Simulation summary

Q: What does PBEsol give for BaSr$_2$CoSi$_2$O$_8$ [P$\bar{3}$m1]?
A: The magnetic moment is 0.21 μB per atom.

Task: estimate the PBEsol result for TiNb$_2$Rh$_3$ [P4/mmm] (remark: without LO-TO splitting).
Answer: highest zone-center phonon 283 cm⁻¹

Task: estimate the r2SCAN result for Pd$_8$Te [I4/mmm] (uniaxial strain ∥ [001]: +2%).
Answer: lattice constant a 8.249 Å, lattice constant c 4.133 Å, density 11.56 g/cm³, mean distance to the nearest neighbour 2.736 Å, shortest distance from Pd to its first shell of neighbours 2.734 Å and longest distance from Pd to its first shell of neighbours 2.853 Å

Q: What does r2SCAN give for GaAl$_2$P$_2$As [P3m1] (under 1 GPa)?
A: The change in volume is -1.157 %.

Q: What does r2SCAN give for MnHgCl2 [C2/m]?
A: The formation energy is -1.18 eV per atom.

Task: estimate the r2SCAN result for Au$_4$Cu [I4/mmm].
Answer: lowest optical phonon at the zone centre (negative if imaginary) 42.46 cm⁻¹

Q: What does PET-MAD-S 1.6 (machine-learned potential) give for Ca2Ag8ZnHg [P-6m2] (remark: without LO-TO splitting)?
A: The highest zone-center phonon is 223 cm⁻¹.

As measured, SbF3 (Ama2) at ambient pressure has a volume of 16.76 Å³/atom (diffraction).
Q: What does rVV10 give for SbF$_3$ [Ama2] (under 0.5 GPa)?
A: The volume is 15.5 Å³ per atom.

As measured, ScCuS2 (P3m1) has a volume of 18.40 Å³/atom (diffraction).
Task: estimate the LDA result for ScCuS$_2$ [R$\bar{3}$m].
Answer: volume 20.4 Å³ per atom

Q: What does r2SCAN give for RbMgAs$_3$O$_6$ [R3]?
A: The electron effective mass is 0.96 electron masses.

Q: What does rSCAN give for zincblende SnC (remark: doubtful: it includes the strain energy of another functional's geometry)?
A: The energy of mixing from C and Sn in the Fd-3m structure is 698.3 meV/atom.

Q: What does AM05 give for LaCoAl [C2/m] (remark: doubtful: it includes the strain energy of another functional's geometry)?
A: The formation energy is -0.38 eV per atom.

Task: estimate the PBEsol result for Hf3SiO8 [I-42m] (remark: without LO-TO splitting).
Answer: highest zone-center phonon 833 cm⁻¹

Task: estimate the PBEsol result for Sr$_2$CuO$_3$ [Immm] ((010) in-plane biaxial strain of -2%).
Answer: lowest optical phonon at the zone centre (negative if imaginary) 123.7 cm⁻¹

Q: What does PET-MAD-S 1.6 (machine-learned potential) give for CaCuZn$_2$ [R3m]?
A: The lowest optical phonon at the zone centre (negative if imaginary) is 81.74 cm⁻¹.

In experiments on unstrained SiC (4H, P63mc), a = 3.073, c = 10.05 Å and the density is 3.22 g/cm³ (298 K, from lattice parameters).
Q: What does r2SCAN give for 4H-SiC (uniaxial strain ∥ [11$\bar{2}$0]: +0.8%)?
A: The lattice constant a is 3.079 Å, the lattice constant c is 10.07 Å, the density is 3.206 g/cm³, the mean distance to the nearest neighbour is 1.885 Å, the shortest distance from Si to its first shell of neighbours is 1.883 Å and the longest distance from Si to its first shell of neighbours is 1.895 Å.

Q: What does PBEsol give for SbAlNP [P222$_1$]?
A: The formation energy is -0.12 eV per atom.

Task: estimate the GW (G0W0@r2SCAN) result for Cd$_3$Zn$_3$S$_2$Te$_4$ [P3m1] (sheared by +3.38% between the [1$\bar{1}$00] and [0001] axes).
Answer: calculated band gap 1.01 eV

Q: What does PBEsol give for cubic AgNNi₃ [Pm-3m] (+3% biaxial strain in the (001) plane, other dimensions held) (remark: without LO-TO splitting)?
A: The highest zone-center phonon is 531 cm⁻¹.

Q: What does PBEsol give for ZnIn3AsS4 [P1]?
A: The bulk modulus is 30 GPa.

Task: estimate the MACE-MPA-0 (machine-learned potential) result for Ta2V3Ge [R-3m] (remark: without LO-TO splitting).
Answer: highest zone-center phonon 290 cm⁻¹

Q: What does PET-MAD-S 1.6 (machine-learned potential) give for In$_7$P$_6$As [R3m]?
A: The formation energy is -0.37 eV per atom.

Task: estimate the r2SCAN result for Rb$_2$SrCd$_2$S$_4$ [C2/m] ((001) in-plane biaxial strain of +1%).
Answer: energy relative to the unstrained cell 1.172 meV/atom and mean in-plane stress, positive in tension 0.639 GPa

Task: estimate the SevenNet-0 (machine-learned potential) result for MoIrCuAl$_3$ [P2/m] (remark: without LO-TO splitting).
Answer: highest zone-center phonon 381 cm⁻¹